FeSO4 (Pnma) / DFT (PBE) / formation energy from the elements -1.20 eV per atom [experiment: FeSO4 (phase not stated): formation enthalpy -928.4 kJ/mol (298 K)]
lithium trihydrogen selenite (Pc) / revPBE+D3 / unit-cell parameter a 5.461 angstrom / b lattice parameter 7.887 angstrom / c-axis length 7.102 angstrom / unit-cell angle β 122.05 °
alpha-PdSn2 / r2SCAN meta-GGA / volume per atom 22.0 Å³ per atom [experiment: volume 21.37 Å³/atom (diffraction)]
titanium silicon carbide MAX phase / vdW-DF3-opt2 / volume per atom 11.9 Å³ per atom [experiment: volume 11.96 Å³/atom (diffraction)]
reedmergnerite (NaSi3BO8) / HSE06+D3, Reuss's bound, as under hydrostatic pressure / bulk modulus K 74 GPa [experiment: bulk modulus 68.7 GPa (triclinic feldspar, B ordered in T1o, high-pressure powder X-ray diffraction)]
La2Zr2O7 (Fd-3m) / BEEF-vdW / shear modulus of a randomly oriented polycrystal 82.0 GPa / effective isotropic Young modulus Y 209 GPa / aggregate Poisson's ratio 0.272 / stiffness matrix element C11 258 GPa / stiffness matrix element C12 99.7 GPa / stiffness matrix element C13 99.7 GPa [experiment: shear modulus 94.2 GPa (pyrochlore, ceramic, 298 K, fully dense value, ultrasonic pulse-echo), Young's modulus 236.2 GPa (polycrystal, 95.5% dense, pulse-echo), Poisson's ratio 0.28]
cotunnite-type PbBr2 (Pnma), on the r2SCAN+rVV10 structure / PBE0 / calculated bandgap energy 4.73 eV [experiment: band gap 4.23 eV (from exciton spectrum)]
cesium tin iodide (Pnma) / r2SCAN+D4 (remark: it relaxed far from the starting structure) / volume per atom 46.4 Å³ per atom [experiment: volume 43.59 Å³/atom (300 K, diffraction)]
Heusler Co2FeSi / r2SCANh / net magnetization 1.50 μB per atom [experiment: saturation moment per atom 1.5 μB (Heusler L2_1, low temperature magnetometry)]
Co3 S2 Sn2 (R-3m) / vdW-DF2 / Co spin moment 0.38 μB [experiment: ordered moment 0.33 μB (rhombohedral shandite, single crystal, for Co, 10 K, SQUID hysteresis loop)]
L21 Ni2HfGa / LAK / unit-cell parameter a 6.106 angstrom [experiment: a = 6.045 Å (diffraction)]
orthorhombic bismuth sulfide, at the r2SCAN+rVV10 geometry / G0W0 from r2SCAN, plus r2SCAN's shift by spin-orbit coupling / calculated bandgap energy 1.49 eV [experiment: band gap 1.3 eV (orthorhombic)]
zircon terbium vanadate / r2SCAN+D4 / unit-cell parameter a 7.138 angstrom / c-axis length 6.283 angstrom [experiment: a = 7.177, c = 6.329 Å]
NaCaB5O6(OH)6·5H2O (P-1) / PBE0 / calculated minimum direct energy gap 7.74 eV
HfGeO4 (I41/a) / r2SCAN+rVV10 / bulk modulus K 244 GPa [experiment: bulk modulus 242 GPa]
Ga2 Ge1 Na2 S6 (Fdd2) / BLYP / formation energy from the elements -0.86 eV per atom
tetragonal scheelite bismuth vanadate (I41/a) / vdW-DF3-opt2 / volume per atom 12.8 Å³ per atom [experiment: BiVO4 (Pbcn): volume 13.44 Å³/atom (diffraction)]
B2 nitinol / rev-vdW-DF2 / volume per atom 13.3 Å³ per atom [experiment: TiNi (P21/m): volume 13.73 Å³/atom (diffraction)]
Heusler Rh2MnGe (Fm-3m) / PBE+D3 / volume per atom 13.5 Å³ per atom
hexagonal MnPtGa / optB88-vdW / formation energy from the elements -0.41 eV per atom
huntite-type YAB / rVV10, Reuss's bound, as under hydrostatic pressure / bulk modulus K 180 GPa
CoSn-type RhPb / r2SCAN+D4 / unit-cell parameter a 5.686 angstrom / c-axis length 4.443 angstrom [experiment: a = 5.678, c = 4.428 Å (CoSn type, X-ray diffraction)]
K2Mn(SO4)2·2H2O (P-1) / PBE0 (remark: in its own antiferromagnetic order) / net magnetization 0.00 μB per atom
dwornikite (NiSO4·H2O) / rVV10 / shear modulus of a randomly oriented polycrystal 31.9 GPa / effective isotropic Young modulus Y 82.9 GPa / aggregate Poisson's ratio 0.301 / stiffness matrix element C11 172 GPa / stiffness matrix element C12 70.8 GPa / stiffness matrix element C13 43.8 GPa